DFT results

Q: What does r²SCAN+rVV10 give for MgSc₂O [R3m, rhombohedral]?
A: The V/N is 17.3 Å³/atom.

Q: What does SevenNet-l3i5 (machine-learned potential) give for BaScGa [P4/nmm, tetragonal] (remark: doubtful: it relaxed to a cell whose proportions differ from the given one's by over 8%)?
A: The V/N is 32.5 Å³/atom.

Q: What does DFT-r2SCAN give for TiMoIr₃Co₃ [P-4m2, tetragonal]?
A: The V/N is 12.9 Å³/atom.

Task: estimate the r²SCAN+rVV10 result for Sr2Mn2OTe2F2 [I4/mmm].
Answer: V/N 19.9 Å³/atom

Task: estimate the SevenNet-0 (machine-learned potential) result for K₂In₂SiGe₃O₁₂ [P1, triclinic].
Answer: V/N 13.7 Å³/atom

Task: estimate the DFT-PBEsol result for MgMoTeO₆ [P312, trigonal].
Answer: V/N 11.9 Å³/atom
Measurements on MgMoTeO6 (P21212) find a volume of 13.12 Å³/atom (296 K, diffraction).

Task: estimate the PET-OMat-S (machine-learned potential) result for Cu2HgSiSTe3 [Cm].
Answer: V/N 26.3 Å³/atom

Q: What does PET-MAD-S 1.6 (machine-learned potential) give for Ca₃GaN₃ [P4/mmm, tetragonal]?
A: The V/N is 16.3 Å³/atom.

Q: What does optPBE-vdW give for HgIn₂SeTe₃ [P1, triclinic]?
A: The V/N is 35.7 Å³/atom.

Q: What does DFT-r2SCAN give for Li₂SnO₃ [Cmmm, orthorhombic]?
A: The V/N is 10.3 Å³/atom.

Q: What does rVV10 give for O1-NiO₂ [P-3m1, trigonal] (ε_[1-100] = +0.8%, uniaxial) (remark: doubtful: it relaxed to a cell whose proportions differ from the given one's by over 8%)?
A: The V/N is 10.0 Å³/atom.

Q: What does SCAN give for BaScHg₂Al₂ [P-3m1, trigonal]?
A: The V/N is 24.5 Å³/atom.

Task: estimate the DFT-PBEsol result for In3Ga2N5 [I-4m2].
Answer: V/N 13.7 Å³/atom

Task: estimate the DFT-PBEsol result for Mg₂CdZn₂S₅ [I-4m2, tetragonal].
Answer: V/N 21.6 Å³/atom

Q: What does PET-OMAD-S (machine-learned potential) give for CsCl-type LiHg [Pm-3m]?
A: The V/N is 17.2 Å³/atom.
Experimentally, LiHg (Pm-3m) has a volume of 17.76 Å³/atom (diffraction).

Q: What does MACE-MPA-0 (machine-learned potential) give for Pb6CdTe7 [I4/mmm]?
A: The V/N is 34.5 Å³/atom.

Task: estimate the PET-OMat-S (machine-learned potential) result for CaPdGa2Sn [Fmm2].
Answer: V/N 21.9 Å³/atom

Q: What does DFT (LDA) give for ordered Si₀.₅Ge₀.₂₅Sn₀.₂₅ [P3m1, trigonal]?
A: The V/N is 23.2 Å³/atom.

Task: estimate the PET-OMat-S (machine-learned potential) result for stannite-type Cu₂HgGeS₄.
Answer: V/N 20.4 Å³/atom
Measurements on it find a volume of 19.84 Å³/atom (diffraction).

Q: What does MACE-MPA-0 (machine-learned potential) give for Cs2Na2SeIBr [I4mm]?
A: The V/N is 45.6 Å³/atom.

Q: What does rev-vdW-DF2 give for Ti2VB2 [P4/mbm]?
A: The V/N is 11.0 Å³/atom.

Q: What does DFT (LDA) give for Hg3Sb2Br2 [P-1]?
A: The V/N is 32.0 Å³/atom.

Task: estimate the SevenNet-l3i5 (machine-learned potential) result for Co₄FeNi₃ [Im-3m, cubic].
Answer: V/N 11.2 Å³/atom

Q: What does TM give for RuPtGa₂ [Fm-3m, cubic]?
A: The V/N is 13.9 Å³/atom.

Q: What does DFT-r2SCAN give for IrRu₃ [P6₃/mmc, hexagonal]?
A: The V/N is 13.7 Å³/atom.

Q: What does PET-OMAD-S (machine-learned potential) give for Cu₃Sn [P6₃/mmc, hexagonal] (-2% (0001) biaxial strain)?
A: The V/N is 13.6 Å³/atom.
As measured, unstrained Cu3Sn (Cmcm) has a volume of 14.29 Å³/atom (293 K, diffraction).

Q: What does PET-OMAD-S (machine-learned potential) give for Ca2Pd2Cu [Immm]?
A: The V/N is 20.0 Å³/atom.

Task: estimate the DFT-PBEsol result for CuCrSe2 [R3m] (at 10 GPa).
Answer: V/N 16.6 Å³/atom
Measurements on CuCrSe2 (R3m) at ambient pressure find a volume of 18.89 Å³/atom (diffraction).

Q: What does DFT-HSE06 give for TaTi₂InB [P4/mmm, tetragonal]?
A: The V/N is 16.1 Å³/atom.

Q: What does DFT-PBEsol give for TaAuCuZn [F-43m, cubic]?
A: The V/N is 15.1 Å³/atom.

Q: What does DFT-PBEsol give for FeB [Cmcm, orthorhombic]?
A: The V/N is 7.7 Å³/atom.
In experiments on FeB (Pnma), the volume is 8.23 Å³/atom (300 K, diffraction).

Q: What does MS0 give for zinc-blende CuBr?
A: The V/N is 22.5 Å³/atom.
In the lab, it shows a volume of 23.09 Å³/atom (diffraction).